First-principles data

Ba2 O1 Te1 (space group P4/nmm), under biaxial strain of -3% in the (001) plane by GAM → mean atomic volume 32.7 Å3/atom; vs measured: unstrained Ba2 O1 Te1 (P4/nmm): volume = 31.49 Å³/atom (200 K, diffraction)
Al6 Mo1 Ti1 (space group C2/m) by r2SCAN meta-GGA → mean atomic volume 15.1 Å3/atom
S1 Te7 W4 (space group Pm) by r2SCAN+D3(BJ) → mean atomic volume 25.1 Å3/atom
NpGa3 (space group P4/mmm) by BEEF-vdW (remark: not the ground state) → mean atomic volume 20.0 Å3/atom
C8H4Cl2N2 (space group C2/c), at 1 GPa by r2SCAN+D3(BJ)-ATM → mean atomic volume 11.2 Å3/atom; vs measured: C8H4Cl2N2 (C2/c) at ambient pressure: volume = 12.25 Å³/atom (120 K, diffraction)
Al1 Nb2 Pt5 (space group Pmmm) by PET-OMat-S (machine-learned potential) → mean atomic volume 16.0 Å3/atom
N6 Zn1 (space group C2), under biaxial strain of +2.4% in the (010) plane by DFT (PBEsol) → mean atomic volume 14.4 Å3/atom
Ge3 Se1 Sn2 Te4 (space group Imm2), under biaxial strain of +2% in the (001) plane by SOGGA → mean atomic volume 27.4 Å3/atom